{"formula": "calcium iridate", "sg": "P6322, no. 182", "case": "under 2 GPa", "xc": "DFT-HSE06", "volume [Å³ per atom]": 13.3, "lab value": "CaIrO3 (Cmcm) at ambient pressure: volume 11.34 Å³/atom (298 K, diffraction)"}
{"formula": "Mg3Cd2Zn3S8", "sg": "Cm", "case": "at 12 GPa", "xc": "HSE06@PBE", "theoretical band gap [eV]": 3.31}
{"formula": "CoNi5Al2", "sg": "I4/mmm, no. 139", "xc": "EAM (force field)", "volume [Å³ per atom]": 12.2}
{"formula": "SrInAgSSe2", "sg": "Cmcm, no. 63", "xc": "DFT-HSE06", "theoretical smallest direct gap [eV]": 1.247}
{"formula": "Sc2Sn3", "sg": "Immm, no. 71", "xc": "DFT-PBEsol", "formation energy [eV per atom]": -0.51}
{"formula": "silicon disulfide", "sg": "C2/c, no. 15", "xc": "DFT-HSE06", "volume [Å³ per atom]": 21.7, "lab value": "SiS2 (I-42d): volume 21.34 Å³/atom (diffraction)"}
{"formula": "NaMnPO5", "sg": "P-1, no. 2", "xc": "TASK", "largest spin moment on one atom [μB]": 2.878}
{"formula": "lithium barium orthosilicate", "sg": "I-42m, no. 121", "xc": "PBEsol+D3(BJ)", "theoretical band gap [eV]": 4.75}
{"formula": "InBi", "sg": "P4/nmm", "xc": "WC", "remark": "doubtful", "density of states within about 0.2 eV of the Fermi level [states/eV per atom]": 0.266, "mean Fermi velocity [10⁵ m/s]": 6.010}
{"formula": "La4Bi3Te", "sg": "P2/c", "xc": "DFT-PBEsol", "density of states within about 0.4 eV of the Fermi level [states/eV per atom]": 0.364}
{"formula": "NaClF", "sg": "I4/mmm, no. 139", "case": "ε_biax = -1.6% in the (110) plane", "xc": "DFT-PBEsol", "volume [Å³ per atom]": 16.7}
{"formula": "C4H9AsO4S", "sg": "Pc, no. 7", "xc": "r²SCAN+D4", "theoretical smallest direct gap [eV]": 4.382}
{"formula": "Sr2ZnPBi", "sg": "Cmc21", "xc": "DFT-r2SCAN", "longest distance from Bi to its first shell of neighbours [Å]": 3.404}
{"formula": "EuCuTeF", "sg": "P4/nmm", "xc": "DFT-HSE06", "theoretical band gap [eV]": 2.31}
{"formula": "SbB3N4", "sg": "Cm, no. 8", "case": "lattice parameters set to AlB3N4 values", "xc": "rev-vdW-DF2", "mean distance to the nearest neighbour [Å]": 1.509, "mean distance from the Sb site to its 4 nearest neighbours [Å]": 2.127}
{"formula": "CrZn3", "sg": "I4/mmm, no. 139", "case": "magnetic ordering: ferromagnetic", "xc": "DFT-PBEsol", "volume [Å³ per atom]": 13.4}
{"formula": "GdZn2SiGe", "sg": "P4/nmm", "xc": "MACE-MPA-0 (machine-learned potential)", "volume [Å³ per atom]": 18.3}
{"formula": "Ti3VWN5", "sg": "R3m, no. 160", "xc": "MACE-MPA-0 (machine-learned potential)", "formation energy [eV per atom]": -1.28}
{"formula": "TiCuNiGa", "sg": "F-43m, no. 216", "xc": "LAK", "density of states within about 0.2 eV of the Fermi level [states/eV per atom]": 0.429, "mean Fermi velocity [10⁵ m/s]": 3.292}
{"formula": "Fe2WCSn", "sg": "P4/mmm, no. 123", "case": "ε_biax = -2% in the (001) plane", "xc": "DFT (LDA)", "remark": "doubtful", "magnetocrystalline anisotropy (positive for an easy axis) [meV/atom]": -0.057, "magnetocrystalline anisotropy per volume (positive for an easy axis) [MJ/m³]": -0.774, "orbital moment of the most magnetic element [μB]": 0.049, "energy relative to the unstrained cell [meV/atom]": 12.38, "mean in-plane stress, positive in tension [GPa]": -8.661}
{"formula": "Ti4MoAl3", "sg": "P4/mmm, no. 123", "xc": "WC", "density of states within about 0.2 eV of the Fermi level [states/eV per atom]": 0.789}
{"formula": "K3RbMgP2", "sg": "R3m, no. 160", "xc": "DFT-r2SCAN", "volume [Å³ per atom]": 37.8}
{"formula": "Sn3Ge5Se8", "sg": "P1", "xc": "r²SCAN+rVV10", "theoretical band gap [eV]": 0.96}
{"formula": "ScFeSb", "sg": "P63mc, no. 186", "xc": "SevenNet-0 (machine-learned potential)", "remark": "doubtful: it relaxed to a cell whose proportions differ from the given one's by over 8%", "formation energy [eV per atom]": -0.50}